Calculated properties

tetragonal SnSSe [I4_1md, No. 109] by DFT (PBEsol) → lattice constant a 7.485 Å, lattice constant c 10.60 Å
TiO [P-62m] by DFT (PBE) → lattice constant a 5.023 Å, lattice constant c 2.877 Å, density 5.061 g/cm³, mean distance to the nearest neighbour 2.021 Å, shortest distance between two atoms 1.976 Å [experiment: a = 4.994, c = 2.877 Å (single crystal, X-ray diffraction); TiO (NaCl structure, Fm-3m): density = 4.93 g/cm³ (about 16% of lattice sites vacant)]
ZrPtSi [Pnma] by DFT (PBEsol) → lattice constant a 6.578 Å, lattice constant b 3.883 Å, lattice constant c 7.530 Å, density 10.86 g/cm³, mean distance to the nearest neighbour 2.561 Å, shortest distance between two atoms 2.468 Å [experiment: a = 6.597, b = 3.902, c = 7.54 Å (powder XRD, on the paper's own axes)]
Hf3S4Se2, sheet by DFT (PBEsol) → lattice constant a 3.636 Å, lattice constant b 18.86 Å, height between the outermost atoms 3.241 Å
sillimanite (Al2SiO5) [Pnma, No. 62], indium atom occupying an aluminum lattice site (In_Al) (4-fold site), 1 in 8 by DFT (PBEsol) → lattice constant a 7.703 Å, lattice constant b 5.855 Å, lattice constant c 7.620 Å, mean distance from the doped site to its 4 nearest neighbours 1.993 Å, change in volume per atom 2.612 %
Nb2CS2, ultrathin sheet by r2SCAN meta-GGA → lattice constant a 3.289 Å, lattice constant b 5.692 Å, mean distance to the nearest neighbour 2.339 Å, height between the outermost atoms 5.614 Å, mean distance from Nb to its 6 nearest neighbours 2.367 Å
trigonal ordered Ga0.5In0.5Sb [P3m1, No. 156] by DFT (PBE) → lattice constant a 4.533 Å, lattice constant c 7.476 Å, density 5.343 g/cm³, mean distance to the nearest neighbour 2.745 Å, shortest distance between two atoms 2.704 Å
ThCr2Si2-type Co2BaAs2 [I4/mmm, No. 139], zinc atom occupying a cobalt lattice site (Zn_Co), 10% Zn by DFT (PBE) → lattice constant a 4.001 Å, lattice constant c 12.60 Å, mean distance from the doped site to its 4 nearest neighbours 2.479 Å, change in volume per atom 1.570 %
In3AlO6 [R3], Cd substituting for In (site 1 of 3), 1 in 12 by DFT-LDA → lattice constant a 5.301 Å, lattice constant c 13.97 Å, mean distance from the doped site to its 6 nearest neighbours 2.252 Å, change in volume per atom 0.595 %
monoclinic ordered Si1.5Ge0.5C [C2, No. 5] by DFT (PBE) → lattice constant a 10.73 Å, lattice constant b 4.771 Å, lattice constant c 6.796 Å, density 3.650 g/cm³, mean distance to the nearest neighbour 2.001 Å, β of the conventional cell 108.8 °
ZrSe2, sheet by DFT (PBEsol) → lattice constant a 3.741 Å, lattice constant b 6.477 Å, mean distance to the nearest neighbour 2.676 Å, height between the outermost atoms 3.161 Å, mean distance from Se to its 3 nearest neighbours 2.676 Å
SnPtS2Te2 [P2/m], Br substituting for Te, 12.5% Br by rev-vdW-DF2 → lattice constant a 5.808 Å, lattice constant b 3.900 Å, lattice constant c 6.649 Å, mean distance from the doped site to its 3 nearest neighbours 2.833 Å, change in volume per atom 0.130 %
rhombohedral Tl3AsSe3 [R3m, No. 160], iodine atom occupying a selenium lattice site (I_Se), 1 in 12 by r2SCAN meta-GGA → lattice constant a 10.25 Å, lattice constant c 6.995 Å, mean distance from the doped site to its nearest neighbour 3.402 Å, change in volume per atom 1.905 %
tetragonal AlIn2P2Sb [I-4m2, No. 119], germanium atom occupying an indium lattice site (Ge_In), 1 in 10 by r2SCAN meta-GGA → lattice constant a 4.207 Å, lattice constant c 17.88 Å, mean distance from the doped site to its 4 nearest neighbours 2.561 Å, change in volume per atom -0.446 %
Heusler InAu2Lu by DFT (PBE) → lattice constant a 6.934 Å, density 13.62 g/cm³, mean distance to the nearest neighbour 3.002 Å, shortest distance between two atoms 3.002 Å [experiment: a = 6.822 Å (Heusler type, 298 K, cubic cell doubled relative to CsCl cell)]
orthorhombic CsYCdSe3 (cesium yttrium cadmium selenide) [Cmcm, No. 63] by DFT (PBEsol) → lattice constant a 4.221 Å, lattice constant b 15.86 Å, lattice constant c 10.97 Å [experiment: a = 4.239, b = 15.819, c = 11.064 Å (153 K, diffraction, on the paper's own axes)]
In2Ga2P3As [R3m] by r2SCAN meta-GGA → lattice constant a 4.046 Å, lattice constant c 39.92 Å
monoclinic Si2CGe [Cm, No. 8] by DFT (PBEsol) → lattice constant a 11.43 Å, lattice constant b 3.404 Å, lattice constant c 6.210 Å, density 3.926 g/cm³, mean distance to the nearest neighbour 2.027 Å, β of the conventional cell 99.54 °
rhombohedral GaVC2 (gallium vanadium carbide) [R3m, No. 160] by DFT (PBE) → lattice constant a 3.315 Å, lattice constant c 15.68 Å
monoclinic ordered GaAs0.8Sb0.2 [Cm, No. 8] by DFT (PBEsol) → lattice constant a 7.050 Å, lattice constant b 4.070 Å, lattice constant c 16.79 Å
3C-Ag, zinc on a lattice site (Zn_Ag), 1 in 27 by DFT-LDA → lattice constant a 3.996 Å, mean distance from the doped site to its 12 nearest neighbours 2.806 Å, change in volume per atom -0.495 %
tetragonal HfNi2Si2 (hafnium nickel silicide) [I4/mmm, No. 139], scandium atom occupying a hafnium lattice site (Sc_Hf), 1 in 5 by DFT (PBE) → lattice constant a 3.766 Å, lattice constant c 9.664 Å, mean distance from the doped site to its 16 nearest neighbours 2.986 Å, change in volume per atom 0.448 %
Ge3N4 [I-43d], Ga substituting for Ge, 1 in 12 by DFT (PBE) → lattice constant a 6.894 Å, mean distance from the doped site to its 4 nearest neighbours 1.927 Å, change in volume per atom 0.897 %
rhombohedral ThB2C [R-3m, No. 166], oxygen atom occupying a boron lattice site (O_B), 1 in 12 by r2SCAN meta-GGA → lattice constant a 6.741 Å, lattice constant c 11.58 Å, mean distance from the doped site to its nearest neighbour 1.473 Å, change in volume per atom 1.855 %